With RPBE, we obtain for MoNbS4 [P-6m2, no. 187] a density of states within about 0.2 eV of the Fermi level of 0.428 states/eV per atom.
With HSE06@PBE, we obtain for a freestanding sheet of ordered Mo0.5W0.5Se2 a calculated band gap of 2.11 eV.
Calculations on ScSbTe3 [Cm, no. 8] (under 1 GPa) with PBE+D3(BJ) yield a volume of 27.8 Å³/atom.
With DFT-r2SCAN, we obtain for antifluorite Mg2Ge [Fm-3m, no. 225] a volume of 21.4 Å³/atom.
With PET-OMat-S (machine-learned potential), we obtain for B2 AlRh [Pm-3m, no. 221] a shear modulus (Hill average) of 92.50 GPa, a Young's modulus (Hill average) of 238.7 GPa, an elastic constant C11 of 288.4 GPa, an elastic constant C12 of 140.1 GPa, an elastic constant C44 of 107.3 GPa and a Poisson's ratio (Hill average) of 0.290.
Calculations on Au4SnSb [R3, no. 146] (under 8 GPa) with DFT-r2SCAN (remark: doubtful) yield a longest distance from Sb to its first shell of neighbours of 3.600 Å.
Calculations on SbAlNP [R3m, no. 160] (fixed GaAlNP cell) with DFT (LDA) yield a density of states within about 0.2 eV of the Fermi level of 0.288 states/eV per atom and a mean Fermi velocity of 6.276 10⁵ m/s.
With DFT-PBE, we obtain for BaLaTi2O6 [Fm-3m, no. 225] ([001]–[110] shear strain: +1.12%) a calculated band gap of 0.00 eV.
With DFT (LDA), we obtain for ordered Cd0.25Mg0.5Zn0.25S0.75Se0.25 [Cm, no. 8] an electron effective mass of 0.17 m_e.
Calculations on NiHgF3 [Pm-3m, no. 221] ((001)-layered antiferromagnetic order) with DFT-PBEsol yield a volume of 12.7 Å³/atom.
As measured, SnF2 (P212121) has a volume of 18.11 Å³/atom (diffraction). Calculations on beta-SnF2 [P212121, no. 19] with DFT-PBEsol yield a volume of 17.5 Å³/atom.
As measured, ScCuS2 (P3m1) at ambient pressure has a smallest direct gap of 2.3 eV (optical absorption). With r2SCANh, we obtain for ScCuS2 [P3m1, no. 156] (under 6 GPa) a calculated smallest direct gap of 2.477 eV.
Measurements on LaSn3 (Pm-3m) find a volume of 27.34 Å³/atom (diffraction). Calculations on L12 LaSn3 [Pm-3m, no. 221] with DFT-r2SCAN yield a volume of 27.6 Å³/atom.
With PET-OMat-S (machine-learned potential), we obtain for Zr2TiCrN4 [P2/m, no. 10] a shear modulus (Hill average) of 117.7 GPa, a Young's modulus (Hill average) of 300.1 GPa, a highest zone-centre vibration of the computed cell of 541.0 cm⁻¹, a Poisson's ratio (Hill average) of 0.275, a longitudinal speed of sound in a polycrystal of 7.598 km/s and a transverse speed of sound in a polycrystal of 4.235 km/s.
In the lab, C (Fd-3m) shows a band gap of 5.5 eV (diamond). With DFT-HSE06, we obtain for cubic diamond (C) a calculated band gap of 5.36 eV.
Calculations on Cd3STe2 [Cm] (at 1 GPa) with DFT-r2SCAN yield a lattice constant a of 19.28 Å, a lattice constant b of 4.452 Å, a lattice constant c of 8.930 Å, a density of 5.563 g/cm³, a mean distance to the nearest neighbour of 2.652 Å and a shortest distance from S to its first shell of neighbours of 2.539 Å.
With DFT-PBEsol, we obtain for CuBiTe2 [R-3m, no. 166] (under 1.5 GPa) a density of states within about 0.2 eV of the Fermi level of 0.351 states/eV per atom and a mean Fermi velocity of 7.380 10⁵ m/s.
Calculations on TaNbCo6 [P4/mmm] with SevenNet-0 (machine-learned potential) yield a formation energy of -0.20 eV/atom.
With DFT-PBE, we obtain for Ba2Mn3Fe12Ga2 [R-3m] a formation energy of 0.31 eV/atom.
With rSCAN, we obtain for Rb2PtC2 [P-3m1, no. 164] a calculated smallest direct gap of 1.172 eV.
Calculations on InBN2 [Cm, no. 8] with DFT-PBE yield an electron effective mass of 0.20 m_e.
With DFT-PBEsol, we obtain for rock-salt BaTe [Fm-3m, no. 225] (under uniaxial strain of -1.5% in the [111] direction) an energy relative to the unstrained cell of 0.871 meV/atom and a uniaxial stress, positive in tension of -0.432 GPa.
With DFT-r2SCAN, we obtain for Rh2CdSn [Fm-3m, no. 225] a density of states within about 0.2 eV of the Fermi level of 0.572 states/eV per atom and a mean Fermi velocity of 4.002 10⁵ m/s.
With DFT-PBE, we obtain for FePtPdNi [Pmmm] a magnetic moment of 1.16 μB/atom.
Calculations on ordered Hf0.5Zr0.5NbO4 [Pm, no. 6] (+1.5% strain along [001], no Poisson relaxation) with DFT-PBE (remark: doubtful) yield a density of states within about 0.4 eV of the Fermi level of 0.429 states/eV per atom.
Calculations on SbBr3 [C2/m, no. 12] (under uniaxial strain of -2.4% in the [100] direction) with PBE+D3(BJ) (remark: without LO-TO splitting) yield a highest zone-center phonon of 197 cm-1.
With DFT-r2SCAN, we obtain for Te2Ta2O9 [Fdd2] an electron effective mass of 0.91 m_e.
Calculations on HfGeO4 [Cmmm, no. 65] (under biaxial strain of +2% in the (001) plane, other dimensions fixed) with SevenNet-0 (machine-learned potential) yield an energy relative to the unstrained cell of 11.88 meV/atom and a mean in-plane stress, positive in tension of 8.009 GPa.
With DFT-PBE, we obtain for a sheet of GaTe a calculated band gap of 1.44 eV.
Calculations on HfZrO4 [Cmmm] with DFT-PBEsol (remark: doubtful) yield an electron effective mass of 0.86 m_e.
Calculations on CoNiIn [P3m1, no. 156] with PET-OMat-S (machine-learned potential) yield a lowest optical phonon at the zone centre (negative if imaginary) of 93.44 cm⁻¹.
Calculations on InAlN2 [I41/amd] with DFT-PBE yield a density of 6.479 g/cm³, a mean distance to the nearest neighbour of 2.058 Å, a lattice constant a of 4.467 Å, a lattice constant c of 8.725 Å and a mean distance from the In site to its 6 nearest neighbours of 2.282 Å.